Calculated properties

GGA-PBEsol run on Co5Lu (space group P6/mmm) finished: atomic volume = 12.8 Å³ per atom
MACE-MPA-0 (machine-learned potential) run on Al3Co3W2 (space group P4mm) finished: atomic volume = 13.1 Å³ per atom
PET-OMat-S (machine-learned potential) run on SnHgCu2SSe3 (space group Amm2) finished: atomic volume = 24.8 Å³ per atom
GGA-PBEsol run on SnZnCl6 (space group R-3) finished: atomic volume = 22.7 Å³ per atom
SevenNet-0+D3(BJ) (machine-learned potential) run on AgBa2SbO6 (space group I4/m), -2.4% [001] uniaxial strain finished: atomic volume = 14.7 Å³ per atom
AM05 run on RbMg4Sb3 (space group P4/mmm), +1% uniaxial strain along [001] finished: atomic volume = 31.3 Å³ per atom
SevenNet-0 (machine-learned potential) run on Cu2UP2O10 (space group C2/m), biaxial ε_∥ = +2%, (010) plane finished: atomic volume = 14.0 Å³ per atom
PET-OMAD-S (machine-learned potential) run on MoNbSi (space group Pnma) finished: atomic volume = 15.2 Å³ per atom
HSE run on B2 LaMg (space group Pm-3m) finished: atomic volume = 31.8 Å³ per atom [measured: volume 31.05 Å³/atom (diffraction)]
r²SCAN-L run on MgLi2SiS4 (space group I-42m) finished: atomic volume = 19.6 Å³ per atom
r²SCAN run on ordered CdSe0.8Te0.2 (space group R3m) finished: atomic volume = 30.1 Å³ per atom
r²SCAN+D4 run on boron monoselenide (space group R-3m), at 1 gigapascals finished: atomic volume = 15.8 Å³ per atom
GGA-PBEsol run on Fe5B2Si (space group I4/mcm) finished: atomic volume = 9.5 Å³ per atom
HSE run on NiCs2BrCl5 (space group I4mm), biaxial ε_∥ = +2.4%, (001) plane finished: atomic volume = 32.6 Å³ per atom
r²SCAN run on Na4UO5 (space group I4/m), +0.75% uniaxial strain along [001] finished: atomic volume = 13.0 Å³ per atom
MACE-MPA-0 (machine-learned potential) run on TaCaBa2O6 (space group C2/m), biaxial ε_∥ = -1%, (001) plane finished: atomic volume = 15.7 Å³ per atom